First-principles data

Ga3PAs2 (P3m1, no. 156) by DFT-PBE -> lattice constant a 4.008 Å, lattice constant c 9.821 Å, density 4.740 g/cm³, mean distance to the nearest neighbour 2.435 Å
TiZrPb2O6 (Amm2, no. 38) by GW (G0W0@PBE) -> calculated smallest direct gap 2.840 eV
B2 CoGa (Pm-3m), -3.6% uniaxial strain along [110] by DFT-PBE (remark: without LO-TO splitting) -> highest zone-center phonon frequency 241 cm⁻¹
AlGaO3 (Cm, no. 8), (001) in-plane biaxial strain of -1.6% by HSE06@PBE -> calculated smallest direct gap 5.077 eV [experimental value: AlGaO3 (alloy, R-3c): band gap = 6.45 eV (film, XPS energy-loss onset)]
GeSiO4 (Cmmm, no. 65) by WC -> mean electron effective mass 0.34 electron masses
SiZrO4 (I-4m2, no. 119), (001) in-plane biaxial strain of -1.2% by PBE0@PBE -> calculated smallest direct gap 5.894 eV
cinnabar (HgS) by hybrid DFT (HSE06) -> calculated smallest direct gap 1.849 eV [experimental value: band gap = 2.1 eV (red HgS)]
NbRuSr2O6 (I4/m, no. 87), (001) in-plane biaxial strain of +0.75% by hybrid DFT (HSE06) -> largest spin moment on one atom 0.668 μB